Simulation summary

Formula; Symmetry; System; Method; Remark; Result; lab value
AlIn3N3As; P3m1, No. 156; neutral V_N defect (site 3 of 3), 32-atom simulation cell; r²SCAN+SOC; -; density of states within about 0.4 eV of the Fermi energy 0.122 states/eV per atom; -
Pt5Mn; Cmmm, No. 65; (100) surface, t_film = 7.7 Å; DFT (LDA); -; "density of states within about 0.2 eV of the Fermi energy 1.166 states/eV per atom; near-EF spin polarization 25.63 %; largest local spin magnetic moment μ_spin 4.042 μB"; -
Zr4C2SO; C2/m, No. 12; -; SCAN; -; theoretical energy gap 0.00 eV; -
Sn2Ir; Fm-3m, No. 225; -; r²SCAN+SOC; -; density of states within about 0.4 eV of the Fermi energy 0.401 states/eV per atom; -
SnMn2F6; P-31m, No. 162; (11-20) surface, t_film = 11.1 Å; DFT-HSE06; -; net magnetization 1.11 Bohr magnetons per atom; -
Cu4Ni3; I4/mmm, No. 139; neutral V_Ni defect (next to 4 Cu and 8 Ni), 35-atom simulation cell; DFT-PBEsol; doubtful; "near-EF spin polarization -21.66 %; net spin magnetic moment per cell 3.602 μB"; -
CdKRbO2; I4mm, No. 107; -; DFT-HSE06; -; V/N 23.6 Å³/atom; -
Au2Sr2Ba5; P-3m1, No. 164; (11-20) surface, t_film = 6.7 Å; DFT-PBEsol; -; electron work function 2.50 eV; -
Sr2BaO3; Immm, No. 71; (100) surface, t_film = 9.2 Å; DFT-PBEsol; -; surface energy σ 1.11 J/m^2; -
Rh2Cs2Se3S; Cm, No. 8; -; DFT-HSE06; -; ΔH_mix relative to CsRhSe2 (R-3m) and CsRhS2 (R-3m) 7.135 meV atom⁻¹; -
InTe; Pnnm, No. 58; -; WC; doubtful: it includes the strain energy of another functional's geometry; ΔHf -0.28 eV atom⁻¹; InTe (I4/mcm): formation enthalpy = -71.2 kJ/mol (298.15 K, direct synthesis in a calorimetric bomb)
CoAuSn6; R-3; Pt substituting for Au, 1 in 4; optB88-vdW; doubtful: it includes the strain energy of another functional's geometry; substitutional energy -0.41 eV; -
CuYSi; P-6m2, No. 187; (11-20) surface, t_film = 4.1 Å; DFT-HSE06; -; density of states within about 0.2 eV of the Fermi energy 0.246 states/eV per atom; -
AlCuCa; I4/mmm, No. 139; -; DFT-PBEsol; -; density of states within about 0.4 eV of the Fermi energy 0.394 states/eV per atom; -
AlZn2Cu5; I4/mmm, No. 139; -; HSE12s; -; density of states within about 0.2 eV of the Fermi energy 0.215 states/eV per atom; -
CaMg2CdTeSe3; Immm; -; PET-MAD-S 1.6 (machine-learned potential); -; highest zone-center phonon frequency of the computed cell 262.3 1/cm; -
W2SiC; Pmm2, No. 25; -; DFT-PBEsol; -; V/N 12.9 Å³/atom; -
AlCu2Ca; R3m, No. 160; -; DFT-PBEsol; -; "c13 19.47 GPa; c33 86.07 GPa; c44 8.79 GPa; Poisson's ratio from the Hill-averaged bulk and shear moduli 0.325"; -
W2NbS3Se3; P3m1, No. 156; neutral V_W defect (site 2 of 2), 36-atom simulation cell; DFT-HSE06; doubtful: the cells may differ in a second way, such as a distortion that only some of them made, so their differences needn't come from the stated change; density of states within about 0.4 eV of the Fermi energy 0.350 states/eV per atom; -
MnNiGe; Pnma; -; DFT-PBEsol; -; ΔHf -0.27 eV atom⁻¹; -
Ag2SrS2; P-3m1, No. 164; Na_Sr defect, 1/9 substitution; DFT-r2SCAN; -; "lattice parameter a 4.267 angstrom; unit-cell parameter c 7.019 angstrom; ⟨dNN⟩ (dopant site, 6-fold coordination) 2.990 angstrom; change in average atomic volume -0.760 %"; -
BiAlNi2Ti2; I-42d, No. 122; (110) surface, t_film = 10.3 Å; SOGGA; -; surface energy σ 1.97 J/m^2; -
ordered Sc0.75Al0.25N; P-43m, No. 215; -; DFT-PBEsol; -; Debye temperature (elastic) 537.8 K; -
CuLi6B4O10; P1, No. 1; neutral V_O defect (site 9 of 10), 42-atom host supercell, chemical potentials taken from the elemental phases; DFT-PBEsol; -; E_form 4.92 eV; -
ordered In0.75Al0.25N; Amm2, No. 38; neutral V_In defect (site 2 of 2), 32-atom host supercell, chemical potentials taken from the elemental phases; AM05; doubtful: it includes the strain energy of another functional's geometry; E_form 6.06 eV; -
SnNiZr4; P4/mcc, No. 124; Cd_Sn defect, 1/4 substitution; DFT-PBEsol; -; density of states within about 0.4 eV of the Fermi energy 1.246 states/eV per atom; -
ordered Ga0.5Al0.5N; Pna21, No. 33; (010) surface, t_film = 12.6 Å; DFT-r2SCAN; -; electron affinity (EA) 3.08 eV; -
MoVO5; P4/n, No. 85; -; DFT-r2SCAN; doubtful: it includes the strain energy of another functional's geometry; ΔHf -2.34 eV atom⁻¹; -
Al3LaGe2; P63/mmc, No. 194; Cd_Al defect (7-fold site), 1/18 substitution; DFT-HSE06; -; density of states within about 0.4 eV of the Fermi energy 0.374 states/eV per atom; -
H8CdCuO4Cl4; P-1, No. 2; Br_Cl defect (2-fold site), 1/12 substitution; DD-RSH-CAM; -; "theoretical electronic gap between occupied and empty levels 6.346 eV; net spin magnetic moment per cell 3 μB; largest local spin magnetic moment μ_spin 0.884 μB"; -
Ga4IrRu2Sr; R-3m, No. 166; neutral V_Sr defect, 32-atom host supercell, chemical potentials taken from the elemental phases; DFT-HSE06; doubtful: it includes the strain energy of another functional's geometry; E_form 3.46 eV; -
BaAuSn; P-6m2; (11-20) surface, 7.3 Å film; DFT-PBEsol; -; "mean nearest-neighbour (NN) spacing 2.961 angstrom; slab thickness d between the centres of the outermost atoms 5.160 angstrom; shortest interatomic distance d_min 2.741 angstrom"; -